Simulation summary

Q: What does DFT (r2SCAN) give for tetragonal Mn5Bi in P4/nmm, no. 129?
A: The average volume per atom is 19.7 Å^3/atom.

Experiment gives MoO3 (Pnma) a volume of 12.69 Å³/atom (diffraction).
Q: What does r2SCAN+U give for MoO3-II in P21/m, no. 11?
A: The average volume per atom is 13.0 Å^3/atom.